First-principles data

wurtzite CdO; PBEsol; shear modulus (VRH average) 16.27 GPa; VRH Young's modulus 46.36 GPa; elastic constant C<sub>11</sub> 137.2 GPa; elastic constant C<sub>12</sub> 105.2 GPa; elastic constant C<sub>13</sub> 90.77 GPa; elastic constant C<sub>33</sub> 103.7 GPa
HfVN2 in P-6m2; PET-OMat-S (machine-learned potential); shear modulus (VRH average) 198.5 GPa; VRH Young's modulus 483.9 GPa; elastic constant C<sub>11</sub> 551.5 GPa; elastic constant C<sub>12</sub> 122.4 GPa; elastic constant C<sub>13</sub> 136.2 GPa; elastic constant C<sub>33</sub> 705.4 GPa
B2 AlRu; CHGNet 0.3.0 (machine-learned potential); shear modulus (VRH average) 45.59 GPa; VRH Young's modulus 127.2 GPa; elastic constant C<sub>11</sub> 263.6 GPa; elastic constant C<sub>12</sub> 170.6 GPa; elastic constant C<sub>44</sub> 44.99 GPa; Poisson's ratio (Voigt–Reuss–Hill average) 0.395 [experiment: shear modulus 106 GPa (polycrystal, experimental column of Table 8), Young's modulus 267 GPa, Poisson's ratio 0.28 (polycrystal, experimental column of Table 8)]
Ir3PdGeSi3 in Pm; PET-OMat-S (machine-learned potential); shear modulus (VRH average) 77.08 GPa; VRH Young's modulus 202.8 GPa
Al<sub>3</sub>GaMg<sub>2</sub>O<sub>8</sub> in C2/m; MACE-MPA-0 (machine-learned potential); shear modulus (VRH average) 108.4 GPa; VRH Young's modulus 273.3 GPa; Poisson's ratio (Voigt–Reuss–Hill average) 0.260; aggregate compressional wave velocity V<sub>P</sub> 9.200 km/s; isotropic aggregate V<sub>S</sub> 5.240 km/s; Debye temperature from elastic constants 809.5 K
Fe<sub>3</sub>Mn<sub>5</sub> in I4/mmm; MEAM (force field); shear modulus (VRH average) 45.26 GPa; VRH Young's modulus 123.4 GPa; elastic constant C<sub>11</sub> 227.2 GPa; elastic constant C<sub>12</sub> 90.52 GPa; elastic constant C<sub>13</sub> 133.2 GPa; elastic constant C<sub>33</sub> 182.0 GPa
Ge2SSe in R-3m; PET-OMat-S (machine-learned potential); shear modulus (VRH average) 33.92 GPa; VRH Young's modulus 85.05 GPa; elastic constant C<sub>11</sub> 102.1 GPa; elastic constant C<sub>12</sub> 28.89 GPa; elastic constant C<sub>13</sub> 43.29 GPa; elastic constant C<sub>33</sub> 82.95 GPa
TaSiC<sub>2</sub> in P6<sub>3</sub>mc; SevenNet-0 (machine-learned potential); shear modulus (VRH average) 71.04 GPa; VRH Young's modulus 190.3 GPa; elastic constant C<sub>11</sub> 306.1 GPa; elastic constant C<sub>12</sub> 137.5 GPa; elastic constant C<sub>13</sub> 143.8 GPa; elastic constant C<sub>33</sub> 320.9 GPa